Calculated properties

Crystal  Symmetry  Case  Functional  Result  lab value
BaPdO3  P6_3mc, hexagonal  +2.4% strain along the [11-20] axis, no transverse cell relaxation  hybrid DFT (HSE06)  theoretical smallest direct gap 3.535 eV  -
MgTiSe3  R-3  -  N12-SX  theoretical smallest direct gap 1.472 eV  -
KSrRhH6  F-43m, cubic  (110) plane strained biaxially by +3%  hybrid DFT (HSE06)  theoretical smallest direct gap 4.349 eV  -
MgZnSeTe  Cc, monoclinic  -  DFT (PBEsol)  theoretical smallest direct gap 1.706 eV  -
CdIn2GeAs4  I-42m, tetragonal  using the CdIn2SiAs4 cell parameters  HISS+SOC  theoretical smallest direct gap 0.908 eV  -
NaLi2AcP2  P-3m1  -4.5% biaxial strain in the (0001) plane, other dimensions held  hybrid DFT (HSE06)  theoretical smallest direct gap 1.623 eV  -
NaSr2AcTe2Se2  P2/m  +3% uniaxial strain along [010], other dimensions held  hybrid DFT (HSE06)  theoretical smallest direct gap 2.135 eV  -
digallium pentatelluride (Ga2Te5)  Cmc2_1, orthorhombic  -  HSE06+D3(BJ)  theoretical smallest direct gap 1.245 eV  Ga2Te5 (I4/m): smallest direct gap = 1.36 eV (film, optical absorption corrected for scattering)
In2Al3As3Sb2  Imm2, orthorhombic  -  DD-PBE0  theoretical smallest direct gap 0.806 eV  -
CaPbCl4  P4/mmm, tetragonal  -  rSCAN  theoretical smallest direct gap 4.423 eV  -
CdHg2ZnTe4  P-4m2, tetragonal  (110) plane strained biaxially by -1%  hybrid DFT (HSE06)  theoretical smallest direct gap 0.750 eV; energy relative to the unstrained cell 1.022 meV/atom; mean in-plane stress, positive in tension -0.490 GPa  -
LaCuSe2  C2/m, monoclinic  -  SCAN0  theoretical smallest direct gap 3.177 eV  -